1. aluminium oxide (P63/mmc, #194), lattice parameters set to Ga2O3 values: DFT (r2SCAN) calculated direct band gap 4.099 eV [lab value: unstrained Al2O3 (α (sapphire), R-3c): band gap 8.8 eV]
2. ilmenite-type zinc metagermanate, (0001)-plane biaxial strain: +1.2%: DFT (r2SCAN) cell parameter a 5.026 Å, unit-cell parameter c 13.73 Å, ρ 6.169 g/cc, mean nearest-neighbor separation 1.908 Å, shortest Zn–neighbor distance in the first coordination shell 2.003 Å, longest Zn–neighbour distance in the first coordination sphere 2.003 Å [lab value: ZnGeO3 (ilmenite type, high-pressure phase, R-3): a = 4.957, c = 13.86 Å]
3. BaCu2O2 (I41/amd, #141), under 3 GPa: WC cell volume per atom 15.4 Å³ per atom [lab value: BaCu2O2 (I41/amd) at ambient pressure: volume 16.48 Å³/atom (diffraction)]
4. ScIn5N6 (P3m1, #156): PET-MAD-S 1.6 (machine-learned potential) c44 49.17 GPa, Poisson's ratio (Voigt–Reuss–Hill average) 0.330, polycrystalline longitudinal elastic wave velocity vl 5.744 km/s, speed of sound (shear waves, polycrystal) 2.896 km/s, elastic Debye temperature θD 388.7 K
5. LaAgZnSb2 (P3m1): DFT-LDA E_form -0.50 eV/atom
6. β-zinc diphosphate (C2/m, #12): PET-OMat-S (machine-learned potential) (remark: without LO-TO splitting) maximum zone-center phonon frequency (no LO-TO splitting) 1067 cm^-1
7. Ga2Al2PAs3 (Amm2): PET-OMat-S (machine-learned potential) E_form -0.43 eV/atom
8. TaNb2W3 (P2/m, #10): DFT (r2SCAN) cell volume per atom 16.8 Å³ per atom
9. In7As2Sb5 (R3m): MACE-MPA-0+D3(BJ) (machine-learned potential) c44 15.01 GPa, Poisson's ratio (Voigt–Reuss–Hill average) 0.335, theoretical Vickers hardness (Hv, empirical model) 2.617 GPa, polycrystalline longitudinal elastic wave velocity vl 3.527 km/s, speed of sound (shear waves, polycrystal) 1.756 km/s, elastic Debye temperature θD 182.9 K
10. ZnInAsSe (R3m, #160): DFT (PBEsol) arithmetic mean of the Voigt and Reuss shear moduli 26.06 GPa, Young's modulus E in the Hill approximation 67.93 GPa, c11 97.85 GPa, c12 39.95 GPa, c13 34.25 GPa, c33 105.9 GPa
11. TiAgF6 (P-1, #2), (001)-plane biaxial strain: +0.5%: DFT (r2SCAN) longest Ti–neighbour distance in the first coordination sphere 1.900 Å
12. Sr2Fe2OS2Cl2 (I4/mmm, #139), ε_[001] = +2%, uniaxial: v2-sregTM N(E) within ~0.2 eV of EF 0.430 states/eV per atom, spin polarization near EF -55.62 %, largest on-site spin moment 3.510 μ_B
13. rock-salt sodium fluoride (Fm-3m, #225), (111)-plane biaxial strain: -3%: PBEsol+D3 ΔE vs. the undeformed cell 6.643 meV per atom, mean in-plane stress (negative in compression) -3.028 GPa
14. Rb2AuCuTe2 (C2/m): rev-vdW-DF2 (remark: without LO-TO splitting) maximum zone-center phonon frequency (no LO-TO splitting) 263 cm^-1
15. LaSiAl (P63/mmc, #194): optPBE-vdW (remark: doubtful) N(E) within ~0.2 eV of EF 0.333 states/eV per atom
16. Zr3VCN (Imm2, #44): DFT-LDA N(E) within ~0.2 eV of EF 0.557 states/eV per atom
17. 9R-barium ruthenate (R-3m, #166), ε_[11-20] = -1.2%, uniaxial: r2SCAN+SOC cell volume per atom 13.7 Å³ per atom [lab value: unstrained BaRuO3 (R-3m): volume 13.78 Å³/atom (diffraction)]
18. Ba2SrSO6 (Fm-3m, #225): PET-OMAD-S (machine-learned potential) cell volume per atom 13.5 Å³ per atom
19. Cu3TaSSe3 (R3m): hybrid DFT (HSE06) calculated direct band gap 3.096 eV
20. TiW2NbC4 (Pmm2, #25): optPBE-vdW E_form -0.38 eV/atom
21. Ti2PtAl3 (R-3m): hybrid DFT (HSE06) cell volume per atom 15.5 Å³ per atom
22. Al3Ni2 (Immm, #71), (100)-plane biaxial strain: +2%, cell clamped out of plane: BEEF-vdW N(E) within ~0.2 eV of EF 0.453 states/eV per atom, ΔE vs. the undeformed cell 9.596 meV per atom, mean in-plane stress (negative in compression) 5.457 GPa
23. SnPbW2S8 (P1): vdW-DF-C09 cell volume per atom 20.7 Å³ per atom
24. MgCdZnO3 (P3m1, #156): PET-MAD-S 1.6 (machine-learned potential) bulk elastic modulus 121 GPa
25. Ba2CaSbBr2Cl (P4/mmm, #123): DFT (PBEsol) E_form -1.85 eV/atom
26. ordered In0.625Al0.375P0.5Sb0.5 (R3m, #160): DFT (PBEsol) cell volume per atom 27.8 Å³ per atom
27. manganese aluminum (P4/mmm, #123): DFT (PBEsol) cell parameter a 2.949 Å, unit-cell parameter c 2.844 Å, ρ 5.501 g/cc, mean nearest-neighbor separation 2.524 Å, shortest Al–neighbor distance in the first coordination shell 2.524 Å, longest Al–neighbour distance in the first coordination sphere 2.524 Å [lab value: a = 2.77, c = 3.54 Å (τ, tetragonally distorted CsCl type); MnAl (τ (L1_0), P4/mmm): density 5.2 g/cm³]
28. ZrMoSe4 (P-6m2, #187): r2SCAN+rVV10 ρ 6.059 g/cc, mean nearest-neighbor separation 2.617 Å, cell parameter a 3.499 Å, unit-cell parameter c 13.00 Å, average Zr-site bond length (6 nearest neighbors) 2.660 Å
29. BaCaTe2 (P4/mmm): PET-OMAD-S (machine-learned potential) cell volume per atom 37.2 Å³ per atom
30. magnesium boron nitride (P4/mmm, #123), (001)-plane biaxial strain: +3%, cell clamped out of plane: DFT (r2SCAN) ΔE vs. the undeformed cell 16.58 meV per atom, mean in-plane stress (negative in compression) 8.014 GPa
31. Co3Si (P63/mmc, #194), ε_[0001] = -1.2%, uniaxial: GFN1-xTB (tight binding) (remark: without LO-TO splitting) maximum zone-center phonon frequency (no LO-TO splitting) 421 cm^-1
32. In2B3P5 (Imm2, #44): PET-OMAD-S (machine-learned potential) cell volume per atom 15.8 Å³ per atom